First-principles data

O5 Ta2 (No. 25), at 20 GPa | HSE06@PBE | computed Eg (direct): 4.537 eV [expt.: O5 Ta2 (Amm2) at ambient pressure: band gap 4.0 eV (powder, diffuse reflectance)]
B2 In2 N3 P1 (No. 8) | GGA-PBE | average first-shell bond length around the In site: 2.149 Å
Lu8 Te1 (No. 189), -3% strain along the [11-20] axis, no transverse cell relaxation | r2SCAN meta-GGA | mean nearest-neighbor separation: 3.159 Å | smallest first-neighbour distance of tellurium: 3.046 Å | maximum first-shell bond length around tellurium: 3.688 Å
B2 Fe1 Pt3 (No. 42) | DFT-LDA (remark: doubtful: it includes the strain energy of another functional's geometry) | enthalpy of formation: 0.02 eV atom⁻¹
B2 YZn (No. 221) | optB88-vdW (remark: doubtful: the average over energy may be far from the value at the Fermi level itself, and can even change the other way) | density of states within about 0.2 eV of the Fermi energy: 1.177 states/eV per atom
Zn4S3Se (P3m1), +1.5% biaxial strain in the (11-20) plane | GGA-PBEsol (remark: without LO-TO splitting) | highest-frequency Γ mode without LO–TO splitting: 325 cm-1
Hf1 N2 Nb1 (No. 59) | MACE-MPA-0 (machine-learned potential) | bulk modulus: 310 GPa
Mo1 S3 Se3 W2, 2D sheet, +2.4% in-plane uniaxial strain perpendicular to the shortest lattice vector | GGA-PBE | computed energy gap: 1.62 eV